formula & symmetry & system & theory & average volume per atom [Å^3/atom] & lab value \\
\hline
TaNbO$_5$ & Pmm2 & biaxial ε$_∥$ = +1%, (001) plane & PBE & 13 & - \\
CaZn2Ga2 & P4/nmm & - & PW91 & 20 & - \\
BaSrBi$_4$O$_{12}$ & P2/m & - & PBEsol & 17 & - \\
Mn$_2$Cd$_2$N & Cmmm & - & PBEsol & 14 & - \\
hexagonal zinc sulfide & - & - & PBE & 20 & volume 19.81 Å³/atom (diffraction) \\
delafossite AgCoO2 & R-3m & - & PBEsol & 10 & - \\
VSnSe2S2 & P3m1 & -4.5% uniaxial strain along [1-100] & PBE+D3(BJ) & 21 & - \\
TaNbCN & Pmm2 & - & r²SCAN & 11 & - \\
ordered Si$_{0.5}$Ge$_{0.5}$ & P6$_3$/mmc & - & PBE & 18 & - \\
AgBiS$_2$ (silver bismuth sulfide) & P3m1 & - & rev-vdW-DF2 & 28 & AgBiS2 (P-3m1): volume 22.79 Å³/atom (diffraction) \\
rutile cobalt(II) fluoride & - & biaxial ε$_∥$ = -0.8%, (001) plane & PBEsol & 11 & unstrained CoF2 (P42/mnm): volume 11.68 Å³/atom (diffraction) \\
InGa$_6$AlN$_8$ & Pm & biaxial ε$_∥$ = -1%, (010) plane & GFN1-xTB (tight binding) & 13 & - \\
Ge$_2$As$_2$Te$_5$ & P$\bar{3}$m1 & biaxial ε$_∥$ = -1%, (0001) plane & rev-vdW-DF2 & 27 & - \\
Cs$_2$SeBr$_6$ (cesium hexabromoselenate) & Fm$\bar{3}$m & biaxial ε$_∥$ = -1%, (001) plane & PBE & 35 & - \\
Zn$_6$WTeN$_8$ & Pm & -2.4% [001] uniaxial strain & PBE & 13 & - \\
GeSi3O8 & Fmm2 & at 12 GPa & rigid-ion Morse (force field) & 17 & - \\